DFT results

## hexagonal MoP, -0.8% uniaxial strain along [0001]
PBEsol results
average volume per atom: 14.3 A^3/atom
expt.: unstrained MoP (P-6m2): volume = 14.35 Å³/atom (diffraction)

## orthorhombic RuCoNiSi6 (Imm2)
MS2 results
DOS near EF (about ±0.2 eV): 0.321 states/eV per atom

## orthorhombic NbWMo2S8 (Pmm2), -2% uniaxial strain along [100]
PBE+D3(BJ) results
strain energy: 5.091 meV per atom
σ (uniaxial, tension positive): -4.565 GPa

## Zn2GeSiN4 (P21), +2.25% shear strain between [001] and [010]
PBE results
remark: doubtful
hole effective mass (harmonic mean over directions): 0.814 m0

## trigonal ordered Ga0.5Al0.5N (P3m1), P3m1 order with 17% unlike pairs
PBE results
computed band-gap energy: 2.44 eV

## orthorhombic GeSi2O6 (C222), +2% biaxial strain in the (010) plane
SevenNet-l3i5 (machine-learned potential) results
strain energy: 6.516 meV per atom
mean in-plane normal stress in the tension-positive convention: 3.523 GPa

## hexagonal La2O3 (P6/mmm), +2% biaxial strain in the (0001) plane, other dimensions held
HSE06@PBE results
computed band-gap energy: 3.07 eV
expt.: unstrained La2O3 (P-3m1): band gap = 5.5 eV (optical edge)

## tetragonal Nb3V2N5 (I4/mmm), -1% biaxial strain in the (001) plane
PBEsol results
average volume per atom: 9.7 A^3/atom

## Cr4AlPbC2 (P-6m2), on the lattice of Cr4AlGeC2
LAK results
DOS near EF (about ±0.2 eV): 0.430 states/eV per atom
spin polarization around the Fermi energy: -8.57 %
maximum site-projected spin moment: 2.025 μ_B

## monoclinic Hg2ZnSe3 (C2)
HSE06@PBE results
computed band-gap energy: 1.67 eV

## trigonal ordered Ge1.5Si0.5C (P3m1), at 1 GPa
rVV10 results
DOS near EF (about ±0.2 eV): 0.304 states/eV per atom

## Ge2CO6 (C2)
PBEsol results
shortest center-to-vertex distance in the C coordination polyhedron: 1.396 Å
longest C bond length in the first coordination shell: 1.397 Å

## LaLuO3 (P3m1), +2.4% biaxial strain in the (0001) plane
PBE results
strain energy: 12.67 meV per atom
mean in-plane normal stress in the tension-positive convention: 5.701 GPa

## trigonal ordered Cd0.5Zn0.5Se0.5Te0.5 (P3m1), -4.5% uniaxial strain along [1-100], other dimensions held
PBE results
lowest Γ-point phonon frequency excluding acoustic modes (imaginary reported as negative): 34.51 cm^-1

## MnMoGa2 (P21/m)
MACE-MPA-0 (machine-learned potential) results
average volume per atom: 14.5 A^3/atom

## rhombohedral Pb6SnTe7 (R-3)
PBEsol results
enthalpy of formation: -0.36 eV atom⁻¹

## tetragonal LiNd2AgP4 (P-4m2)
PBE results
magnetization M: 0.73 μ_B/atom

## rhombohedral ordered Cd0.2Zn0.8S0.2Se0.8 (R3m)
revPBE+D3(BJ) results
average electron effective mass: 0.10 m0

## trigonal TiSn2SSe5 (P3m1), +1.5% uniaxial strain along [11-20]
r2SCAN+D3(BJ) results
strain energy: 1.738 meV per atom
σ (uniaxial, tension positive): 1.570 GPa

## monoclinic ordered Ge0.25Si0.75O2 (C2)
r2SCAN results
computed band-gap energy: 5.17 eV

## cubic PdFe (Pm-3m)
PET-OMat-S (machine-learned potential) results
remark: not the ground state
average volume per atom: 14.1 A^3/atom

## monoclinic ordered Hf1.5Ti0.5N (Cc)
PET-OMat-S (machine-learned potential) results
remark: without LO-TO splitting
highest optical phonon frequency at Γ: 563 cm^-1

## ScAgO3 (P63cm), at 4 GPa
PBE results
volume strain εV: -2.548 %

## 1T-RhTe2
r2SCAN+rVV10 results
average volume per atom: 24.1 A^3/atom
expt.: RhTe2 (Pa-3): volume = 22.27 Å³/atom (diffraction)